Compound, Space group, Case, Functional, Remark, Mean atomic volume [A^3/atom], experiment
BaMn₂NP, Cmcm, at 10 GPa, DFT (PBEsol), not the ground state, 13.6, -
Cu₂HgS₄Ti, I4̄2m, +1.5% axial strain in the [100] direction, hybrid DFT (HSE06), -, 20.4, -
AgNb, P4/mmm, -, LAK, -, 18.6, -
ordered Cs₀.₅Rb₀.₅CuS₀.₅Se₀.₅, Amm2, -, DFT (PBEsol), -, 32.6, -
Cu₂Pt₅Zr, I4/mmm, -, DFT (LDA), -, 14.3, -
CuAlSe2, Pmn21, -, PET-OMAD-S (machine-learned potential), -, 21.5, CuAlSe2 (I-42d): volume 21.54 Å³/atom (diffraction)
CoCuIrNi, P3m1, -, DFT (r2SCAN), -, 12.2, -
Al6Si5, R-3c, -, DFT (PBEsol), -, 19.1, -
Mo₄V₃, I4/mmm, -, DFT (PBEsol), -, 14.2, -
Au₂BaSnSr, Imm2, "Imm2-ordered, unlike-pair fraction 47%", DFT (PBEsol), -, 28.0, -
BaPb₃Rh, I4mm, -, PET-OMat-S (machine-learned potential), -, 30.2, -
Gd₂O₂Sc, I4/mmm, -, DFT (PBEsol), -, 22.8, -
RuSi₂, P4/mmm, -, MACE-MPA-0 (machine-learned potential), -, 14.2, -
Zn2Hg2Se3S, Pm, -, DFT (PBEsol), -, 24.6, -
AgMo₄, I4/m, -, PET-OMat-S (machine-learned potential), -, 16.2, -
Pt3Cu4, R3m, at 3 GPa, DFT (r2SCAN), -, 13.2, -